First-principles data

Ge4SSe3 (Pm)
functional: rVV10
lattice constant a: 4.493 Å
lattice constant b: 3.890 Å
lattice constant c: 11.11 Å
density: 4.785 g/cm³
mean distance to the nearest neighbour: 2.570 Å
β of the conventional cell: 90.46 °

wurtzite ZnS (P63mc), (10-10) surface, 9.8 Å film
functional: HSE06@PBE
computed smallest direct gap: 3.509 eV
observed: bulk ZnS (2H, P63mc): band gap 3.91 eV (2 K, gap at Gamma)

Ge5STe4 (Cm), (010) slab, film thickness 4.1 Å
functional: DFT-LDA
electron affinity: 4.2 eV

Pb2Ge2S3Te3 (Cm)
functional: r²SCAN
density of states within about 0.4 eV of the Fermi level: 0.379 states/eV per atom

In8O11N (P1), near configuration
functional: DFT-LDA
net spin moment of the cell: 2 μB
largest spin moment on one atom: 0.637 μB

Ag2Cu3NiSn2 (Amm2)
functional: PET-OMat-S (machine-learned potential)
bulk modulus: 97 GPa

Ni
functional: r²SCAN
density of states within about 0.4 eV of the Fermi level: 1.204 states/eV per atom
spin polarisation near the Fermi level: -77.30 %
largest spin moment on one atom: 0.737 μB
observed: ordered moment 0.62 μB (for Ni, neutron scattering)

ScAlN2 (R3m), (11-20) slab, film thickness 9.8 Å
functional: HSE
computed smallest direct gap: 3.006 eV

Cd2HgS2Se (P3m1), (11-20) slab, film thickness 8.5 Å
functional: HSE06@PBE
computed band gap: 2.0 eV

Cu2InAlO4 (P-3m1), substitutional Mg impurity at the Cu site, 1 out of 8
functional: HSEsol
computed widest gap near the Fermi level: 1.576 eV
computed gap between filled and empty levels: 0.000 eV

Na2TaNbO6 (P4/m)
functional: MACE-MPA-0 (machine-learned potential)
remark: doubtful: the cell and its end members may not have kept one structure
energy of mixing from NaTaO3 and NaNbO3 in the P4/mbm structure: -1.342 meV/atom

BAs, (110) slab, ~14 Å thick, outermost As replaced by P
functional: GGA-PBEsol
electron affinity: 5.0 eV